{"formula": "PdSeS(100) surface", "sg": "Pca21, orthorhombic", "case": "5.8 Å thick film", "xc": "DFT (r2SCAN)", "valence band maximum below the vacuum level [eV]": 5.61}
{"formula": "MoW3Si8", "sg": "P2/m, monoclinic", "case": "Nb atom occupying a W lattice site (site 1 of 2), 1-in-6 replacement", "xc": "DFT (PBEsol)", "a [Å]": 4.538, "unit-cell edge length b [Å]": 4.532, "c lattice constant [Å]": 7.853, "mean dopant-site bond length (CN = 10) [Å]": 2.623, "relative change in mean atomic volume [%]": 0.912}
{"formula": "W (tungsten)", "case": "neutral lattice vacancy, 32-atom simulation cell, with respect to the elemental phases", "xc": "GFN1-xTB (tight binding)", "ΔEf [eV]": 1.03, "experimental value": "W (Im-3m): vacancy formation energy = 4 eV (positron annihilation)"}
{"formula": "Al4Cd2S7O", "sg": "R3m, rhombohedral", "xc": "DFT (r2SCAN)", "hole effective mass mh* harmonically averaged over directions [mₑ]": 0.811, "ΔE_mix vs. Fd-3m CdAl2O4 and Fd-3m CdAl2S4 [meV/atom]": 90.48}
{"formula": "Ti2CuS4", "sg": "I41/amd, tetragonal", "xc": "DFT (PBE)", "remark": "doubtful", "electronic DOS in a window of about ±0.4 eV centered on the Fermi energy [states/eV per atom]": 0.461}
{"formula": "C15 Ni2Ca", "case": "Mn atom occupying a Ni lattice site, Mn doping level: 25%", "xc": "r²SCAN+rVV10", "electronic DOS in a window of about ±0.4 eV centered on the Fermi energy [states/eV per atom]": 0.486, "spin polarisation near the Fermi level [%]": -16.81, "net μ_spin per cell [μ_B]": 4.167, "maximum site-projected spin moment [μ_B]": 3.671}
{"formula": "AlSb (aluminum antimonide)", "case": "(110) surface plane, 8.7 Å thick film", "xc": "DFT (PBEsol)", "mean nearest-neighbour distance [Å]": 2.652, "geometric slab thickness excluding atomic radii [Å]": 7.105, "closest atom–atom distance [Å]": 2.642}
{"formula": "RbAgHfTe3", "sg": "P21/m", "case": "(001) surface, 10.0 Å film", "xc": "DFT (PBE)", "surface energy γ [J/m2]": 0.24}
{"formula": "rocksalt lead telluride(001) surface", "sg": "Fm-3m, cubic", "case": "9.7 Å thick film", "xc": "WC", "electron affinity (EA) [eV]": 3.80, "experimental value": "PbTe (Fm-3m): electron affinity = 4.7 eV"}
{"formula": "InSc3YN5(110) surface", "sg": "I4mm, tetragonal", "case": "4.6 Å thick film", "xc": "DFT (PBE)", "electron affinity (EA) [eV]": 2.36}
{"formula": "CdCoAs(100) surface", "sg": "P4/nmm, tetragonal", "case": "10.0 Å thick film", "xc": "DFT (PBE)", "remark": "doubtful: it includes the strain energy of another functional's geometry", "surface energy γ [J/m2]": 0.63}
{"formula": "D022-Ga3Ti", "xc": "RPBE", "calculated band gap Eg [eV]": 0.00, "experimental value": "band gap = 0 eV (tetragonal, a metal, no gap)"}
{"formula": "AlGa2N3", "sg": "R3, rhombohedral", "case": "S atom occupying a N lattice site (site 3 of 4), S doping level: 8.33%", "xc": "DFT (PBE)", "calculated widest gap in the density of states around EF [eV]": 2.067, "calculated E_LUMO − E_HOMO [eV]": 0.000, "experimental value": "AlGa2N3 (alloy, P63mc): band gap = 4.09 eV (film, photoluminescence peak)"}
{"formula": "RhRu11", "sg": "Amm2, orthorhombic", "case": "neutral Ru vacancy (site 8 of 8), 36-site supercell, μ_Ru at the Ru-rich limit", "xc": "DFT (r2SCAN)", "ΔEf [eV]": 3.00}
{"formula": "SnCu2Ag", "case": "slab model of the (100) surface, thickness ≈ 9 Å, indices referred to the ordered cell, In substituted for the outermost Sn", "xc": "DFT (PBEsol)", "electronic DOS in a window of about ±0.2 eV centered on the Fermi energy [states/eV per atom]": 0.395}
{"formula": "fluorite calcium fluoride", "case": "O atom occupying a F lattice site, 1-in-16 replacement", "xc": "DFT-LDA", "net μ_spin per cell [μ_B]": 1, "maximum site-projected spin moment [μ_B]": 0.662}
{"formula": "HfSSe", "sg": "P3m1, trigonal", "case": "atomically thin sheet, layer count 1", "xc": "HSE06@PBE", "calculated band gap Eg [eV]": 1.57}
{"formula": "HgCdS2", "case": "slab model of the (11-20) surface, t_film ≈ 8 Å, surface ∥ parent {110}_cubic, outermost S → Se", "xc": "DFT (PBE)", "mean nearest-neighbour distance [Å]": 2.543, "thickness excluding van der Waals radii [Å]": 7.182, "nearest-neighbour separation between a substitutional atom and the host film [Å]": 2.601}
{"formula": "Nb2WCN2", "sg": "P3m1", "case": "P substituting for N (next to 6 Nb), 1 in 8", "xc": "DFT (PBEsol)", "electronic DOS in a window of about ±0.4 eV centered on the Fermi energy [states/eV per atom]": 0.170}
{"formula": "GeC3O8", "sg": "C2", "case": "N substituting for O (site 4 of 4), 6.25% N", "xc": "HSE06@PBE", "calculated widest gap in the density of states around EF [eV]": 3.636, "calculated E_LUMO − E_HOMO [eV]": 2.321, "net μ_spin per cell [μ_B]": 1, "maximum site-projected spin moment [μ_B]": 0.278}
{"formula": "rutile germanium dioxide(100) surface", "sg": "P42/mnm, tetragonal", "case": "6.6 Å thick film", "xc": "HSE06@PBE", "electron affinity (EA) [eV]": 5.78}
{"formula": "CoPtO2", "sg": "R-3m, rhombohedral", "xc": "DFT (PBEsol)", "atomic volume [Å³ per atom]": 10.1}
{"formula": "W2SSe3", "sg": "P-6m2, hexagonal", "case": "neutral Se antisite on the W site (site 1 of 3), 36-atom simulation cell, with respect to the elemental phases", "xc": "PBE+D3(BJ)", "ΔEf [eV]": 4.89}
{"formula": "B20 ruthenium monosilicide", "case": "Ge atom occupying a Si lattice site, 1-in-16 replacement", "xc": "DFT (r2SCAN)", "substitution energy [eV]": 0.86}